First-principles data

DFT-r2SCAN run on In2MgO4 (space group #74), (110) surface plane (remark: may be polar) finished: surface energy per unit area = 1.80 J/m²
DFT-r2SCAN run on GaPt15Si24 (space group #156) finished: cell volume per atom = 16.0 Å³ per atom
DFT-HSE06 run on Ag2CuAsO4 (space group P1) finished: theoretical electronic band gap = 1.07 eV
HSE06 with spin-orbit coupling run on AgIn2AsS2 (space group I-4m2) finished: difference between the direct and fundamental band gaps (HSE06+SOC) = 0.00 eV, SOC-induced band gap narrowing (HSE06) = 0.03 eV
DFT-r2SCAN run on TaZr8Y7N16 (space group #2) finished: modulus of rigidity = 155 GPa, Young modulus = 377 GPa
r²SCAN, against HSE06's band edges run on TiZr3Pb4O12 (space group #107), O vacancy (V_O) finished: oxygen vacancy donor level below the conduction band minimum = 0.61 eV, energy separation between the deepest defect level and the nearest band edge = 0.61 eV
DFT-PBEsol run on SnTi2CaO6 (space group #38), (001) surface plane (remark: may be polar) finished: surface energy per unit area = 0.93 J/m²
DFT-r2SCAN run on Ti3GeN2 (space group P63/mmc), neutral Ge vacancy finished: ΔM_tot per vacancy = 0.00 μB
DFT-HSE06 run on InGeSe (space group #166) finished: theoretical smallest valence-to-conduction band separation at the same k-point = 0.75 eV, theoretical band gap with SOC = 0.72 eV
the study of a defect (r²SCAN, against HSE06's band edges) run on ordered In0.5Al0.5P (space group #115), In-site Be (Be_In) finished: defect formation energy at mid-gap under the most favorable growth conditions = 0.25 eV
DFT-r2SCAN run on Ge3Te2Se (space group #164) finished: modulus of rigidity = 47 GPa, Young modulus = 110 GPa
DFT-r2SCAN run on Zr2SrO5 (space group #62) finished: electronic part of the relative permittivity at the r²SCAN level = 3.84
r²SCANh run on CrN2 (space group #194) finished: net magnetization = 0.00 μ_B/atom
r²SCAN+U, of the electrons alone, at long wavelengths run on NiBaTeO6 (space group #149) finished: double refraction = 0.442, index of refraction = 2.161
DFT-r2SCAN run on TiVCu2 (space group P4/nmm), (001) surface finished: surface energy per unit area = 1.76 J/m²
DFT-HSE06 run on MgBr2 (space group #166) finished: theoretical smallest valence-to-conduction band separation at the same k-point = 5.60 eV; vs experiment: MgBr2 (P-3m1): band gap 8.2 eV
DFT-r2SCAN run on In3Co6Fe (space group #11) finished: net magnetization = 1.19 μ_B/atom
r²SCANh run on In7Sc24YS48 (space group #146) finished: ΔE_f = -1.89 eV atom⁻¹
DFT-r2SCAN run on Pb2Ni2MgLa (space group #164) finished: net magnetization = 0.00 μ_B/atom
DFT-HSE06 run on Co4SrO8 (space group #166) finished: theoretical electronic band gap = 2.15 eV
PBEsol against the same mixture relaxed again run on Ni8Si (space group #139), compare: mixture finished: ΔE vs. competing-phase mixture (PBEsol) = 19 meV/atom
DFT-r2SCAN run on TiAl3-type TlPd3 finished: cell volume per atom = 16.5 Å³ per atom; vs experiment: volume 16.11 Å³/atom (diffraction)
the study of doping limits (r²SCAN, against HSE06's band edges) run on YSeF (space group #63) finished: n-type doping limit below the CBM = -0.12 eV
the study of a defect (r²SCAN, against HSE06's band edges, with one trapped carrier's self-interaction removed) run on ZrSi2O6 (space group #15), Li at an interstitial site (Li_i) finished: defect formation energy at mid-gap under the most favorable growth conditions = -0.98 eV, ΔE_f of the interstitial (E_F at mid-gap, μ of the pure element) = -2.40 eV